## CaF2 (P42/mnm), +2.4% biaxial strain in the (001) plane
PBE results
V/N: 16.9 Å³/atom
expt.: unstrained CaF2 (Fm-3m): volume = 13.59 Å³/atom (diffraction)

## LaYSc2O6 (P-3m1, No. 164), under biaxial strain of +1% in the (10-10) plane
MACE-MPA-0 (machine-learned potential) results
V/N: 14.7 Å³/atom

## PtReSe2Te2 (Pm, No. 6)
rev-vdW-DF2 results
V/N: 23.0 Å³/atom

## MgPbSe2 (R3m)
LDA results
V/N: 30.4 Å³/atom

## FePI (Pmn21, No. 31), under uniaxial strain of -1% in the [010] direction
MACE-MPA-0 (machine-learned potential) results
remark: doubtful: it relaxed to a cell whose proportions differ from the given one's by over 8%
V/N: 19.4 Å³/atom

## scandium tantalate (Cmc21, No. 36), under uniaxial strain of +3% in the [010] direction
SevenNet-0 (machine-learned potential) results
V/N: 13.2 Å³/atom

## PtSiCSn (R3m, No. 160), under 16 GPa
LDA results
V/N: 13.6 Å³/atom

## zinc-blende gallium nitride
PBE results
V/N: 11.8 Å³/atom
expt.: GaN (P63mc): volume = 11.52 Å³/atom (diffraction)

## titanium dioxide (P3121, No. 152)
GFN1-xTB (tight binding) results
V/N: 17.0 Å³/atom
expt.: TiO2 (P42/mnm): volume = 10.39 Å³/atom (diffraction)

## Cu3NbSe2S2 (Cmm2, No. 35), under biaxial strain of +0.5% in the (001) plane
r2SCAN results
V/N: 21.8 Å³/atom

## Li6O2ClBr (P4/mmm)
r2SCAN results
V/N: 11.9 Å³/atom

## InCu3O2 (R-3m, No. 166), under biaxial strain of +3.6% in the (0001) plane
CHGNet 0.3.0 (machine-learned potential) results
V/N: 15.3 Å³/atom

## CaIn2P2 (P63/mmc, No. 194)
RPBE results
V/N: 26.3 Å³/atom
expt.: volume = 24.39 Å³/atom (90 K, diffraction)

## ScPb2NbO6 (Pmm2), +0.8% uniaxial strain along [010]
MACE-MPA-0 (machine-learned potential) results
V/N: 14.5 Å³/atom

## RuCoNiSi6 (P3m1, No. 156), under biaxial strain of +1% in the (0001) plane
PBEsol results
V/N: 13.5 Å³/atom

## Co4NiAl5 (P4/m), -1.2% biaxial strain in the (001) plane
PBE results
V/N: 11.7 Å³/atom

## PdCoO2 delafossite, under uniaxial strain of -1.5% in the [1-100] direction
CHGNet 0.3.0 (machine-learned potential) results
V/N: 10.7 Å³/atom

## Mg4Sn3SiAs8 (P3m1)
PET-OMat-S (machine-learned potential) results
V/N: 27.7 Å³/atom

## Mo2Co (Fm-3m, No. 225), under 16 GPa
EAM (force field) results
V/N: 15.6 Å³/atom

## NbTi3C4 (R-3m, No. 166), under biaxial strain of -2% in the (0001) plane
GFN1-xTB (tight binding) results
V/N: 9.2 Å³/atom

## bcc gold
CHGNet 0.3.0 (machine-learned potential) results
V/N: 18.2 Å³/atom
expt.: Au (Fm-3m): volume = 16.88 Å³/atom (293 K, diffraction)

## LaPt2GeGa (Pmm2, No. 25)
PBEsol results
V/N: 19.0 Å³/atom

## magnesium silicon nitride (P3m1, No. 156)
PBE results
V/N: 11.1 Å³/atom

## TiGe2N4 (R3m, No. 160)
PET-MAD-S 1.6 (machine-learned potential) results
V/N: 10.3 Å³/atom